Computed values

CdI2-type titanium(II) chloride (P-3m1) | LAK (remark: it relaxed far from the starting structure) | a-axis lattice constant: 3.726 angstrom | length of lattice vector c: 5.808 angstrom [expt.: a = 3.561, c = 5.875 Å]
CdCl2-type cobaltous chloride, r2SCAN+U+rVV10 relaxed structure | PBEsol-1/2 | theoretical E_gap: 0.3 eV [expt.: optical gap 3.35 eV (single crystal, charge-transfer absorption edge)]
spinel mercury chromium selenide | RPBE | net spin moment: 0.9 Bohr magnetons per atom [expt.: net moment 0.857 μB/atom (give or take 0.1, at 2 K, by magnetometry, on a single crystal)]
iodargyrite (silver monoiodide) | rVV10 | a-axis lattice constant: 4.668 angstrom | length of lattice vector c: 7.671 angstrom [expt.: a = 4.58, c = 7.49 Å (hexagonal, X-ray diffraction)]
Cr2GaC (P63/mmc) | B3LYP | formation energy: 0.0 eV atom⁻¹
columbite-type nickel(II) niobate | r²SCAN | a-axis lattice constant: 14.043 angstrom | length of lattice vector c: 5.016 angstrom [expt.: a = 14.023, b = 5.677, c = 5.018 Å (columbite, orthorhombic, 300 K, Pbcn setting, powder XRD, on the paper's own axes)]
orthorhombic perchlorate of potash | B3LYP | cell volume per atom: 16 Å³/atom [expt.: volume 14.80 Å³/atom (120 K, diffraction)]
tetragonal holmium(III) phosphate (I4_1/amd) | r²SCANh (remark: the highest polar mode's) | TO phonon frequency at Γ: 1079 cm⁻¹
orthorhombic BeSiN2 (Pna21) | HSE | bulk elastic modulus: 240 GPa
rock-salt BaSe (Fm-3m), on the r2SCAN+rVV10 structure | HISS | theoretical E_gap: 3.1 eV [expt.: band gap 3.7 eV]
hexagonal Ti3GeC2 (P6_3/mmc) | r²SCAN+D3 | a-axis lattice constant: 3.075 angstrom | length of lattice vector c: 17.709 angstrom [expt.: a = 3.077, c = 17.76 Å (Ti3SiC2 type)]
monoclinic Ga4SnSe7 (Pc) | B3LYP | formation energy: -0.7 eV atom⁻¹
monoclinic NaCeP2Se6 (P2_1/c) | MS2 | a-axis lattice constant: 12.386 angstrom | unit-cell parameter b: 7.717 angstrom | length of lattice vector c: 11.752 angstrom | angle between the a and c axes: 113.16 degrees
inverse perovskite barium lithium fluoride, geometry: r2SCAN | r²SCAN with independent particles and HSE06's gap | electronic contribution to the dielectric constant: 2.43
calciotantite (CaTa4O11) | RPBE | static dielectric constant: 57 [expt.: static permittivity 52.3 (along c, LCR meter)]
hexagonal Ta4AlC3 (P6_3/mmc) | revPBE | second-order elastic constant C33: 366 GPa | second-order elastic constant C44: 168 GPa | second-order elastic constant C66: 142 GPa